AM05 gives B27 SiTi (+1.6% axial strain in the [010] direction) a D(E) averaged from about 0.2 eV below to about 0.2 eV above E_F of 0.291 states/eV per atom, a strain energy of 2.435 meV per atom and a σ (uniaxial, tension positive) of 3.453 GPa.
MACE-MPA-0 (machine-learned potential) predicts that brookite O2Ti has a G_Hill of 75.53 GPa, an E_VRH of 199.3 GPa, a ν_H of 0.319, a longitudinal sound speed in the polycrystalline material of 8.439 km s⁻¹, a speed of sound (shear waves, polycrystal) of 4.350 km s⁻¹ and a Debye temperature from elastic constants of 650.6 K. In experiments on O2Ti (phase not stated), the Young's modulus is 282 GPa. In experiments on O2Ti (rutile, P42/mnm), the shear modulus is 111 GPa, the Poisson's ratio is 0.278, the longitudinal speed of sound is 9.21 km/s (isotropic polycrystalline average), the transverse speed of sound is 5.137 km/s (single crystal, 298 K, Hill average from single-crystal constants, ultrasonic pulse) and the Debye temperature is 758 K.
PET-OMAD-S (machine-learned potential) predicts that tetragonal ClHLi2 (No. 127) has an enthalpy of formation of -0.90 eV/atom.
PBEsol+U gives Sr2MoCrO6 (P4/mmm) (remark: not the ground state) a D(E) averaged from about 0.2 eV below to about 0.2 eV above E_F of 0.211 states/eV per atom, an electron spin polarization in an energy window around E_F of 78.62 % and a maximum atom-resolved spin moment of 2.775 μB.
DFT-PBEsol gives orthorhombic ordered PbZr0.5Hf0.5O3 (No. 25) a crystallographic density D_x of 9.114 g cm⁻³, a mean nearest-neighbour (NN) spacing of 2.131 Å, a lattice constant a of 4.107 Å, a lattice parameter b of 8.219 Å, a lattice parameter c of 4.210 Å and a Hf-site bond length averaged over the 5 nearest neighbours of 2.049 Å.
DFT-PBE predicts that Zn6SSe4Te (P3m1) has a c13 of 30.51 GPa, a c33 of 109.7 GPa, a c44 of 22.01 GPa, a ν_H of 0.294, a longitudinal sound speed in the polycrystalline material of 4.234 km s⁻¹ and a speed of sound (shear waves, polycrystal) of 2.287 km s⁻¹.
DFT-PBEsol gives hexagonal close-packed Mo a volume per atom of 15.6 A^3/atom. As measured, Mo (Im-3m) has a volume of 15.59 Å³/atom (diffraction).
MACE-MPA-0 (machine-learned potential) predicts that orthorhombic B2InN3 (No. 42) (remark: doubtful: it includes the strain energy of another functional's geometry) has an enthalpy of formation of -0.52 eV/atom.
DFT-PBEsol gives orthorhombic ordered Ba0.5Sr0.5ZrO3 (No. 25) (-1% axial strain in the [100] direction) a lattice constant a of 4.114 Å, a lattice parameter b of 8.320 Å, a lattice parameter c of 4.185 Å, a crystallographic density D_x of 5.835 g cm⁻³, a mean nearest-neighbour (NN) spacing of 2.204 Å and a smallest first-neighbour distance of strontium of 2.713 Å.
EAM (force field) gives face-centered cubic Pd a B_0 of 196 GPa. Measurements on it find a bulk modulus of 180.8 GPa (300 K).
HSEsol gives zinc blende Si0.5Ge0.5 (No. 216) (biaxial ε_∥ = +1.2%, (110) plane) a calculated band gap of 0.96 eV. Measurements on Si0.5Ge0.5 (alloy, amorphous) find an optical gap of 1.45 eV (film, hydrogenated a-Si,Ge:H, about 50 at.% Ge, glow discharge, Tauc plot).
GW (G0W0@PBE) gives cubic ordered Sn0.5Si0.5O2 (No. 216) a calculated band gap of 5.87 eV.